Compound & Space group & System & Theory & Remark & Result & measured \\
\hline
tetragonal Ga2Cd3O5Cl2 & #139 & - & r2SCAN+D3(BJ) & doubtful: the gap is so narrow that the bands may be crossed or inverted & computed band gap 0.1 eV & - \\
tetragonal strontium zirconium tin oxide (Sr3Zr2SnO9) & #123 & - & rigid-ion Morse (force field) & - & lowest zone-centre optic mode frequency (negative when imaginary) 70.56 cm⁻¹ & - \\
rhombohedral SnGe4STe4 & #160 & biaxially strained by +0.8% in the (0001) plane & rev-vdW-DF2 & - & average volume per atom 27 Å³ per atom & - \\
GeSe & - & sheet, on the lattice of GeS & optB88-vdW & doubtful: it relaxed to a cell whose proportions differ from the given one's by over 8% & computed E_g^dir 1.330 eV & - \\
CaAgCoAs2 & I-4m2 & -1% biaxial strain in the (001) plane & optB88-vdW & - & density of states N(E) averaged over approximately E_F ± 0.4 eV 0.735 states/eV per atom; largest local spin magnetic moment μ_spin 1.210 μB & - \\
trigonal cesium rubidium chloride (CsRbCl2) & #164 & - & DFT (PBEsol) & - & low-frequency dielectric constant 6 & - \\
orthorhombic disilicon dinitride oxide & #36 & under uniaxial strain of -1% in the [100] direction & PET-MAD-S 1.6 (machine-learned potential) & - & average volume per atom 12 Å³ per atom & unstrained Si2N2O (Cmc21): volume = 11.82 Å³/atom (diffraction) \\
cubic magnesium manganese selenide (MgMn2Se4) & #227 & - & DFT-LDA & - & total magnetic moment per atom 0.6 μB/atom & - \\
tetragonal MgCs2H2F2 & #139 & under uniaxial strain of -3% in the [001] direction & DFT (PBEsol) & - & cell length a 4.231 Å; lattice parameter c 14.18 Å; ρ 4.319 g/cm3; average nearest-neighbor distance ⟨d_NN⟩ 2.284 Å; shortest center-to-vertex distance in the Mg coordination polyhedron 1.928 Å; d_max from Mg to its first coordination shell 2.115 Å & - \\
1T-PtSe2 & P-3m1 & +2% biaxial strain in the (0001) plane & PBE+D3(BJ) & - & cell length a 3.847 Å; lattice parameter c 4.693 Å; ρ 9.746 g/cm3; average nearest-neighbor distance ⟨d_NN⟩ 2.543 Å; shortest center-to-vertex distance in the Pt coordination polyhedron 2.543 Å; d_max from Pt to its first coordination shell 2.543 Å & unstrained PtSe2 (CdI2 type (C6), P-3m1): a = 3.72, c = 5.06 Å; unstrained PtSe2 (P-3m1): density = 9.53 g/cm³ \\
orthorhombic MnFeNi2 intermetallic & #44 & biaxially strained by +1.5% in the (001) plane & MEAM (force field) & - & E_strain 3.177 meV per atom; direction-averaged in-plane stress σ_ip (positive for tension) 2.815 GPa & - \\
tin diselenide & - & two-dimensional structure, biaxial in-plane strain ε = +2% & HSE06@PBE & - & EA 5.2 eV & - \\
WSeTe & - & sheet & WC & doubtful & ionization energy 5.4 eV & - \\
K3SbTe4 & R3c & -0.8% uniaxial strain along [11-20] & DFT (PBE) & - & lattice parameter c 14.84 Å; ρ 3.830 g/cm3; average nearest-neighbor distance ⟨d_NN⟩ 3.052 Å; shortest center-to-vertex distance in the Te coordination polyhedron 2.765 Å; d_max from Te to its first coordination shell 2.773 Å; mean ε_trans 0.332 % & - \\
rhombohedral bismuth aluminum oxide (BiAlO3) & #160 & biaxially strained by +1.5% in the (0001) plane & DFT (PBE) & - & computed E_g^dir 3.045 eV & - \\
orthorhombic molybdenum chromium oxide (MoCrO6) & #38 & under biaxial strain of +1.5% in the (001) plane, other dimensions fixed & HSE06 hybrid DFT & - & computed band gap 2.8 eV & - \\
tetragonal lithium beryllium phosphide (LiBeP) & #129 & biaxially strained by +0.5% in the (001) plane & r2SCAN meta-GGA & - & computed band gap 1.5 eV & - \\
orthorhombic SiSn & #51 & biaxially strained by -0.75% in the (001) plane & PET-MAD-S 1.6 (machine-learned potential) & - & average volume per atom 27 Å³ per atom & - \\
trigonal yttrium monochloride & #164 & - & r2SCAN+D3(BJ) & - & lowest zone-centre optic mode frequency (negative when imaginary) 17.68 cm⁻¹ & - \\
MgZn2O3 & Cc & - & DFT (PBE) & doubtful: it includes the strain energy of another functional's geometry & total-energy difference E − E(ordered Imm2) 0.004 meV per atom & - \\
tetragonal lithium zinc phosphate & #82 & under uniaxial strain of -2% in the [001] direction & DFT (PBE) & - & conduction-band effective mass 0.54 m_e & - \\
tetragonal lanthanum aluminate & #140 & - & DFT (PBEsol) & - & average volume per atom 11 Å³ per atom & LaAlO3 (Pm-3m): volume = 11.11 Å³/atom (diffraction) \\
α-CsCl & Pm-3m & -0.75% biaxial strain in the (110) plane & DFT (PBE) & - & computed E_g^dir 5.021 eV & unstrained CsCl (Pm-3m): band gap = 8.4 eV (approximate, exciton absorption not clearly separated, optical absorption) \\
tetragonal FePt2Ni intermetallic & #123 & under uniaxial strain of +2% in the [001] direction & SevenNet-0 (machine-learned potential) & - & E_strain 1.812 meV per atom; uniaxial stress (+ tensile, − compressive) 2.261 GPa & - \\